First-principles data

According to DFT (r2SCAN), orthorhombic TbCoGa (#62) (remark: 4f moments left out) has a magnetization M of 0.00 μB per atom.

At the r2SCAN+rVV10 level, rhombohedral CdAl4As4Se (#160) shows an average volume per atom of 23.6 Å^3/atom.

According to r2SCAN+DMFT at 600 K with a fixed double counting, paramagnetic, monoclinic SrFe2Ge2 (#12) has an E_g (DMFT, paramagnetic) of 0.0 eV, a maximum root-mean-square z component of the instantaneous local moment in DMFT of 2.16 μ_B and a largest dynamically screened local magnetic moment along a single axis in the paramagnetic phase (DMFT) of 1.37 μ_B.

At the hybrid DFT (HSE06) level, orthorhombic BaAg2SiS4 (#23) shows a computed energy gap of 1.96 eV. Experiment gives BaAg2SiS4 (I-42m) a band gap of 2.32 eV (powder, diffuse reflectance).

At the hybrid DFT (HSE06) level, rhombohedral K2MnGe3O8 (#160) shows a maximum local magnetic moment of 4.06 μ_B, a spontaneous magnetization of 0.00 T and a min(E_non-FM) − E_FM of -3 meV per magnetic atom.

According to DFT (r2SCAN), tetragonal Mn2RhPb (#119) has a magnetization M of 0.00 μB per atom.

At the r2SCAN+U+rVV10 level, monoclinic CuMnO2 (#12) shows a computed energy gap of 1.14 eV.

At the DFT (r2SCAN) level, monoclinic Sc3IrC4 (#12) shows an average volume per atom of 11.6 Å^3/atom. In the lab, it shows a volume of 11.57 Å³/atom (diffraction).

According to DFT (r2SCAN), Nb4AlC3 (P63/mmc) has a magnetization M of 0.00 μB per atom.

At the DFT (r2SCAN) level, tetragonal Sr2Ca2P2O (#139) shows an enthalpy of formation of -1.71 eV atom⁻¹.

According to r2SCAN+rVV10, AgPd2Se3 (P-3m1) has a magnetization M of 0.00 μB per atom.

At the HSE06 with spin-orbit coupling level, monoclinic CuCdAlS3 (#8) shows a computed energy gap of 1.93 eV.

According to an optimally tuned hybrid with spin-orbit coupling, orthorhombic disulfur dibromide (#41) has a computed energy gap of 3.90 eV.

According to hybrid DFT (HSE06), orthorhombic Ba2MgTe3 (#62) has a computed energy gap of 2.29 eV.

At the DFT (r2SCAN) level, ilmenite-type lithium metaarsenate shows a magnetization M of 0.00 μB per atom.

At the DFT (r2SCAN) level, hexagonal PuRh3B2 (#191) shows a magnetization M of 0.00 μB per atom.

At the hybrid DFT (HSE06) level, tetragonal Ga4SnSb2Te (#82) shows a computed smallest valence-to-conduction band separation at the same k-point of 0.58 eV, a crystallographic density D_x of 5.41 g/cm3 and an E_hull (compound itself excluded from the hull) of 23 meV atom⁻¹.

At the DFT (r2SCAN) level, monoclinic RbBa2I5 (#14) shows a computed energy gap of 4.23 eV.

According to DFT (r2SCAN), Zn3V2O8 (Cmce) has an average volume per atom of 11.1 Å^3/atom.

According to DFT (r2SCAN), tetragonal ReNi (#123) has a crystallographic density D_x of 16.17 g/cm3, an E_hull (compound itself excluded from the hull) of 176 meV atom⁻¹, a cohesive energy of 6.00 eV atom⁻¹ and a D(E_F) of 1.10 per eV per atom.

At the DFT (r2SCAN) level, hexagonal Fe3Ni13 (#187) shows a crystallographic density D_x of 8.97 g/cm3, an E_hull (compound itself excluded from the hull) of 20 meV atom⁻¹, a cohesive energy of 4.73 eV atom⁻¹ and a D(E_F) of 0.74 per eV per atom.

According to DFT (r2SCAN), monoclinic ZnCo2O3(O2) (#12) has a modulus of rigidity (G) of 52 GPa and a modulus of elasticity of 138 GPa.

At the hybrid DFT (HSE06) level, hexagonal LiBaP (#194) shows a computed smallest valence-to-conduction band separation at the same k-point of 1.69 eV.

According to DFT (r2SCAN), YPb3 (Pm-3m) has an enthalpy of formation of -0.37 eV atom⁻¹. In experiments on it, the formation enthalpy is -112.1 kJ/mol (direct isoperibol calorimetry).

At the DFT (r2SCAN) level, a monoclinic Cu2Ga2Se3S(110) slab (#5) shows a surface energy per unit area of 0.46 J/m^2.

According to hybrid DFT (HSE06), monoclinic CuMnGaSe3 (#8) has a computed smallest valence-to-conduction band separation at the same k-point of 1.48 eV.

At the r2SCAN+rVV10 level, the (100) surface of Ba2InSbS5 (Pnma) shows a surface energy per unit area of 0.40 J/m^2.

At the a fit to the RPA's screening (on r2SCAN's bands) level, γ-diindium triselenide (#169) shows a screening wave vector of 1.17 Å⁻¹.

At the hybrid DFT (HSE06) level, monoclinic Cu2SiSe3 (#9) shows a computed smallest valence-to-conduction band separation at the same k-point of 1.40 eV and a computed band gap including spin-orbit coupling of 1.36 eV.

According to hybrid DFT (HSE06), Cs2RbYBr6 (Fm-3m) has a computed energy gap of 5.45 eV.

According to DFT (r2SCAN), rhombohedral rubidium hexafluoroiridate(V) (#166) has a maximum local magnetic moment of 0.91 μ_B, a spontaneous magnetization of 0.00 T and a min(E_non-FM) − E_FM of -3 meV per magnetic atom.

At the DFT (r2SCAN) level, rhombohedral Mg2ScSbO6 (#146) shows a magnetization M of 0.00 μB per atom.